Simulation summary

Al3Ni2Pt (Fmm2, No. 42), -1.2% uniaxial deformation along [100]; DFT-r2SCAN; a-axis length: 4.682 Å; b: 8.306 Å; c-axis lattice parameter: 8.189 Å; mass density: 8.207 g cm⁻³; mean distance to the closest neighbouring atom: 2.408 Å; minimum distance from Al to its nearest neighbors: 2.418 Å
CdSnHg2Se4 (Pmmm); DFT-PBEsol; a-axis length: 4.064 Å; b: 5.722 Å; c-axis lattice parameter: 8.078 Å; mass density: 8.383 g cm⁻³; mean distance to the closest neighbouring atom: 2.841 Å; minimum distance from Se to its nearest neighbors: 2.825 Å
CdHgMg3SSe4 (Pm, No. 6), (001) in-plane biaxial strain of +1.2%; DFT-PBEsol; a-axis length: 7.378 Å; b: 4.277 Å; c-axis lattice parameter: 17.10 Å; mass density: 4.563 g cm⁻³; mean distance to the closest neighbouring atom: 2.558 Å; minimum distance from Cd to its nearest neighbors: 2.590 Å
Nb2O5 (P2/m, No. 10); DFT-r2SCAN; a-axis length: 3.833 Å; b: 3.852 Å; c-axis lattice parameter: 6.782 Å; mass density: 4.568 g cm⁻³; mean distance to the closest neighbouring atom: 1.922 Å; interaxial angle β in the conventional cell: 105.2 deg; vs measured: a = 21.08, b = 3.83, c = 19.33 Å (298 K, powder X-ray diffraction, on the paper's own axes), density = 4.55 g/cm³ (H-Nb2O5)
CrHfN3Zr (Imm2, No. 44), external pressure of 8 GPa; DFT-PBEsol (remark: doubtful); a-axis length: 2.996 Å; b: 3.518 Å; c-axis lattice parameter: 11.80 Å; mass density: 9.712 g cm⁻³; mean distance to the closest neighbouring atom: 1.967 Å; minimum distance from Cr to its nearest neighbors: 1.759 Å
NdNi2Sb2 (P4/nmm); DFT-PBE; a-axis length: 4.475 Å; c-axis lattice parameter: 10.01 Å
rutile GeO2 (P42/mnm); DFT (LDA); a-axis length: 4.384 Å; c-axis lattice parameter: 2.872 Å; mass density: 6.296 g cm⁻³; mean distance to the closest neighbouring atom: 1.874 Å; minimum distance from O to its nearest neighbors: 1.874 Å; longest O bond length in the first coordination shell: 1.895 Å; vs measured: a = 4.395, c = 2.86 Å (X-ray diffraction), density = 6.24 g/cm³ (tetragonal)
Hf2N5Zr3 (R-3m, No. 166), +0.5% uniaxial deformation along [010]; DFT-PBE; a-axis length: 3.237 Å; c-axis lattice parameter: 39.58 Å; mass density: 9.688 g cm⁻³; mean distance to the closest neighbouring atom: 2.273 Å; minimum distance from Zr to its nearest neighbors: 2.289 Å; longest Zr bond length in the first coordination shell: 2.322 Å
GeSb2SnTe5 (Cm, No. 8), +1% uniaxial deformation along [001]; DFT-r2SCAN; a-axis length: 13.96 Å; b: 6.177 Å; c-axis lattice parameter: 9.902 Å; mass density: 5.941 g cm⁻³; mean distance to the closest neighbouring atom: 2.865 Å; minimum distance from Te to its nearest neighbors: 2.719 Å; vs measured: unstrained GeSb2SnTe5 (trigonal, P-3m1): density = 6.46 g/cm³ (X-ray density)
O2W (Fm-3m, No. 225), external pressure of 6 GPa; DFT-PBEsol; a-axis length: 4.866 Å; mass density: 12.44 g cm⁻³; mean distance to the closest neighbouring atom: 2.107 Å; ⟨d_NN⟩ (W site, 8-fold coordination): 2.107 Å; vs measured: O2W (δ, P21/c) at ambient pressure: density = 10.82 g/cm³ (theoretical (X-ray) density)
N3Nb2V (P-6m2, No. 187), (0001) in-plane biaxial strain of +2.4%; DFT-r2SCAN; a-axis length: 2.962 Å; c-axis lattice parameter: 16.67 Å; mass density: 7.310 g cm⁻³; mean distance to the closest neighbouring atom: 2.195 Å; minimum distance from Nb to its nearest neighbors: 2.223 Å; longest Nb bond length in the first coordination shell: 2.239 Å
willemite-II N4Si3, +2.4% uniaxial deformation along [111]; DFT-PBE; a-axis length: 6.523 Å; mass density: 3.359 g cm⁻³; mean distance to the closest neighbouring atom: 1.757 Å; minimum distance from Si to its nearest neighbors: 1.755 Å; longest Si bond length in the first coordination shell: 1.775 Å; mean strain normal to the load axis: -0.408 %; vs measured: unstrained N4Si3 (hexagonal): density = 3.18 g/cm³